DFT results

We ran r2SCAN on NiCuO₂ in Cmcm, orthorhombic and found that its mass density is 6.68 g cm⁻³, its decomposition energy (negative if stable) is 21 meV per atom and its cohesive energy (E_coh) is 4.50 eV atom⁻¹. We ran PBE on PtCs₄I₂ in Imma, orthorhombic and found that its mass density is 3.48 g cm⁻³ and its cohesive energy (E_coh) is 2.45 eV atom⁻¹. When GaPtFe₂ in P4/mmm, tetragonal is calculated with r2SCAN, the ΔH_f is -0.3 eV atom⁻¹. We ran r2SCAN+D4 on GaCuI₄ in I4̄, tetragonal and found that its V/N is 36 Å3/atom. Measurements on GaCuI4 (I-4) find a volume of 35.91 Å³/atom (diffraction). When PbCs in P4₂/nmc, tetragonal is calculated with r2SCAN, the mass density is 5.50 g cm⁻³, the decomposition energy (negative if stable) is 14 meV per atom and the cohesive energy (E_coh) is 2.14 eV atom⁻¹. We ran HSE06 on ThY₂CaO₆ in P3̄m1, trigonal and found that its ΔH_f is -3.6 eV atom⁻¹. We ran r2SCAN+rVV10 on PtSr₂Se in Fm3̄m, cubic and found that its bulk modulus is 56 GPa. We ran r2SCAN+rVV10 on MgBaTeSe in P6₃mc, hexagonal and found that its ΔH_f is -1.6 eV atom⁻¹. We ran PBE on TaGdBa₂O₆ in I4/m, tetragonal and found that its maximum local magnetic moment is 6.78 μB, its magnetization is 0.52 T and its energy of the lowest non-ferromagnetic order relative to the ferromagnetic state is 0.0 meV per magnetic atom. We ran r2SCAN+rVV10 on Zr₂HfSe₂S₄ in P3̄m1, trigonal and found that its ΔH_f is -1.7 eV atom⁻¹. When Tl₄TeO₃ in P1̄, triclinic is calculated with r2SCAN+rVV10, the mass density is 9.40 g cm⁻³ and the cohesive energy (E_coh) is 3.36 eV atom⁻¹. We ran PBE on Na₂SO₄ in I4̄2d, tetragonal and found that its ΔH_f is -1.8 eV atom⁻¹. When Na2SO4 (Fddd) is measured, the formation enthalpy is -1384.5 kJ/mol (298 K). We ran r2SCAN+U on Ba5La2Cr2O11 in I4/mmm and found that its net magnetic moment μ is 0.0 μB/atom. When Ni₃Lu₂Si₅ in Ibam, orthorhombic is calculated with r2SCAN, the mass density is 7.71 g cm⁻³, the decomposition energy (negative if stable) is -6 meV per atom, the cohesive energy (E_coh) is 5.36 eV atom⁻¹ and the electronic density of states at the Fermi level N(E_F) is 0.24 per eV per atom. We ran r2SCAN on Al₄Co₈Fe₃Ti in Pm3̄m, cubic and found that its net magnetic moment μ is 1.0 μB/atom. We ran r2SCAN on SrN in P6̄2m, hexagonal and found that its V/N is 17 Å3/atom. We ran r2SCAN on RuScBa₂O₆ in I4/mmm, tetragonal and found that its V/N is 14 Å3/atom. When RuCoF₆ in R3̄, rhombohedral is calculated with r2SCAN+U, the maximum local magnetic moment is 2.62 μB and the magnetization is 0.00 T. We ran PBE on RbSbF₆ in R3̄, rhombohedral and found that its V/N is 18 Å3/atom. When YLaB₈ in Cmmm, orthorhombic is calculated with PBE, the bulk modulus is 174 GPa. When Li2O in Pnma is calculated with PBE, the ΔH_f is -1.8 eV atom⁻¹. Experiment gives Li2O (anti-fluorite, Fm-3m) a formation enthalpy of -142.6 kcal/mol (298 K). We ran r2SCAN+rVV10 on Pt₄Se₃Cl₂ in C2/c, monoclinic and found that its calculated dE_g/d ln V is -0.60 eV, its bandgap shift per unit pressure is 12.8 meV per GPa and its calculated change in the minimum direct gap per unit volumetric strain is -0.69 eV. We ran PBE on KB₂H₇ in Imm2, orthorhombic and found that its ΔH_f is -0.2 eV atom⁻¹. We ran r2SCAN on DyGa3Ge3 in R3 and found that its mass density is 6.27 g cm⁻³, its decomposition energy (negative if stable) is 27 meV per atom and its electronic density of states at the Fermi level N(E_F) is 0.03 per eV per atom.